[DFT (PBEsol)] WCr3O8 (space group Cmmm), +1.6% biaxial strain in the (001) plane: magnetic moment = 0.66 μB/atom
[DFT (PBEsol)] SrPbTi2O6 (space group I-42m), +1% biaxial strain in the (001) plane, other dimensions held (remark: doubtful): hole mass (harmonic mean over directions) = 1.684 m_e
[PET-OMat-S (machine-learned potential)] bcc Mo, under an applied pressure of 4.5 GPa: volume = 15.5 Å³/atom [experiment: Mo (Im-3m) at ambient pressure: volume 15.59 Å³/atom (diffraction)]
[PBE+U+D3(BJ)] RbCuH2O2 (space group C2), lattice parameters set to KCuH2O2 values (remark: doubtful): hole mass (harmonic mean over directions) = 2.463 m_e
[MACE-MPA-0 (machine-learned potential)] TiNbO4 (space group I-4m2), uniaxial strain ε = +1.6% along [110]: volume = 12.5 Å³/atom
[GW (G0W0 from PBE)] ordered MoSe0.5Te1.5 (space group P3m1), uniaxial [0001] strain of +2%, laterally clamped: calculated smallest direct gap = 1.047 eV
[r2SCAN meta-GGA] KLiTa2O6 (space group Amm2): calculated band gap = 2.92 eV
[MACE-MPA-0 (machine-learned potential)] BiNiO3 (space group R3c), +1.6% biaxial strain in the (0001) plane, other dimensions held (remark: doubtful: it relaxed to a cell whose proportions differ from the given one's by over 8%): energy relative to the unstrained cell = 7.344 meV/atom, mean in-plane stress, positive in tension = 5.607 GPa
[DFT (PBEsol)] CoPtNi2 (space group P2/m): formation energy = -0.02 eV/atom
[HSE06@PBE] BiSbS3, freestanding sheet, biaxially strained in plane by +1.5% (remark: doubtful): electron affinity = 5.30 eV
[DFT-LDA] Sn2SiGeO8 (space group Cmmm): electron effective mass = 0.22 m_e
[DFT (PBEsol)] Sr3MgO4 (space group P4/mmm): density = 4.750 g/cm³, mean distance to the nearest neighbour = 2.302 Å, lattice constant a = 3.537 Å, lattice constant c = 9.814 Å, mean distance from the Sr site to its 6 nearest neighbours = 2.518 Å